Simulation summary

We ran WC on LuYO3 (P3m1) (on the lattice of LaYO3) and found that its harmonic average of the effective mass of holes over crystal directions is 0.898 m₀. When GeSiO4 (P21) is calculated with HSE06@PBE, the computed minimum direct band gap is 6.479 eV. When chromium iron cobalt oxide (Cr2FeCoO6) (R3) is calculated with r2SCAN meta-GGA, the net magnetic moment μ is 1.10 μB per atom. In experiments on MgGeO3 (C2/c), the volume is 10.88 Å³/atom (293 K, diffraction). When MgGeO3 (C2/m) is calculated with MACE-MPA-0 (machine-learned potential), the average volume per atom is 11.3 Å^3/atom. We ran PBE+U on sodium nickel vanadium fluoride (NaNiVF6) (P4_2nm) and found that its average volume per atom is 12.6 Å^3/atom. When scandium indium gallium nitride (ScInGaN3) (P3m1) is calculated with PET-OMAD-S (machine-learned potential), the K0 is 194 GPa. We ran EAM (force field) on intermetallic Fe2Pt3Pd3 (P4mm) (-0.75% isotropic strain within the (001) plane) and found that its average volume per atom is 13.8 Å^3/atom. We ran PET-OMAD-S (machine-learned potential) on GeInSbS4 (I-4m2) and found that its average volume per atom is 21.6 Å^3/atom. We ran GGA-PBE on intermetallic Ce2Pt2CdPb (Cm) (under biaxial strain of +4.5% in the (001) plane, other dimensions fixed) (remark: doubtful) and found that its elastic strain energy is 36.92 meV atom⁻¹. We ran GGA-PBE on intermetallic GdTl3 (Pm-3m) and found that its maximum local spin moment is 6.767 μB, its Poisson's ratio νH in the Hill approximation is 0.334, its longitudinal sound velocity vl (polycrystalline) is 2.387 km s⁻¹, its vt (polycrystal) is 1.192 km s⁻¹ and its Debye characteristic temperature from elastic data is 131.5 K. We ran vdW-DF-cx on ordered ScIn0.5Ga0.5Se3 (R3) and found that its harmonic average of the effective mass of holes over crystal directions is 0.791 m₀, its isotropic shear modulus μ (Hill approximation) is 22.00 GPa, its isotropic Young's modulus in the Voigt–Reuss–Hill (VRH) scheme is 59.62 GPa, its C11 is 100.4 GPa and its C12 is 58.39 GPa. When ordered CdS0.5Se0.5 (P3m1) (+1.5% uniaxial strain parallel to [0001]) is calculated with r2SCAN+D4, the average volume per atom is 27.0 Å^3/atom.